Q: What does DFT (r2SCAN) give for tetragonal Pr2MgNi2 (No. 127)?
A: The volume is 22.2 Å³ per atom.

Q: What does DFT (r2SCAN) give for orthorhombic Tb6Ni2Hg (No. 71)?
A: The volume is 25.0 Å³ per atom.

Q: What does DFT (r2SCAN) give for Ca2Pt6As3 (P-62m)?
A: The volume is 18.5 Å³ per atom.

Task: estimate the r2SCAN+rVV10 result for monoclinic PbGeS3 (No. 14).
Answer: volume 24.9 Å³ per atom

Q: What does DFT (r2SCAN) give for tetragonal Li8CaZn4 (No. 139)?
A: The volume is 17.9 Å³ per atom.

Experiment gives Zn3MoN4 (Pmn21) a volume of 12.33 Å³/atom (295 K, diffraction).
Task: estimate the r2SCAN+rVV10 result for wurtzite-derived Zn3MoN4.
Answer: volume 12.0 Å³ per atom

Task: estimate the hybrid DFT (HSE06) result for xenotime-type scandium arsenate.
Answer: volume 11.5 Å³ per atom

Q: What does DFT (r2SCAN) give for orthorhombic Zr3S4 (No. 65)?
A: The volume is 19.7 Å³ per atom.